With MACE-MPA-0+D3(BJ) (machine-learned potential), we obtain for ordered Cs0.5Rb0.5PbBr3 (space group P4/mmm, tetragonal) a volume of 42 Å³/atom.
With mBEEF, we obtain for ordered SrHf0.5Ti0.5O3 (space group P4/mmm, tetragonal) (at 10 GPa) a volume of 12 Å³/atom.
With LDA, we obtain for CsScS2 (space group P63/mmc) (at 2 GPa) a volume of 23 Å³/atom.
With TM, we obtain for ScFeSb (space group P6_3mc, hexagonal) (remark: doubtful) a volume of 18 Å³/atom.
In the lab, MoO3 (Pnma) shows a volume of 12.69 Å³/atom (diffraction). Calculations on molybdenum trioxide (space group Cc, monoclinic) with r2SCAN yield a volume of 14 Å³/atom.
Calculations on Cs2N2F (space group C2/m) with MS1 yield a volume of 27 Å³/atom.
Calculations on InGeP (space group R3m, rhombohedral) with HSE06 yield a volume of 23 Å³/atom.
Experiment gives unstrained VSi2 (P6422) a volume of 12.82 Å³/atom (diffraction). Calculations on C40 VSi2 (space group P6222) (-0.5% biaxial strain in the (11-20) plane) with r2SCAN yield a volume of 12 Å³/atom.
With rev-vdW-DF2, we obtain for PS (space group C2/c, monoclinic) (at 3 GPa) a volume of 20 Å³/atom.
With PBEsol, we obtain for Gd3AlO (space group P-4m2, tetragonal) (at 3 GPa) a volume of 20 Å³/atom.
With r2SCAN, we obtain for BaV4O6 (space group P4/mmm, tetragonal) a volume of 11 Å³/atom.
With PBEsol, we obtain for ordered Ba0.5Sr0.5AuSBr (space group P4mm, tetragonal) a volume of 27 Å³/atom.
With PET-OMat-S (machine-learned potential), we obtain for ScRhH6 (space group R-3m) a volume of 7 Å³/atom.
With PBEsol, we obtain for B2AsBi (space group R3m, rhombohedral) a volume of 17 Å³/atom.
Calculations on AuSbO2 (space group R-3m, rhombohedral) ((0001) plane strained biaxially by -1%) with r2SCAN yield a volume of 17 Å³/atom.
Calculations on Ba2LaIrO6 (space group C2/m) (+1% biaxial strain in the (001) plane) with r2SCAN yield a volume of 16 Å³/atom.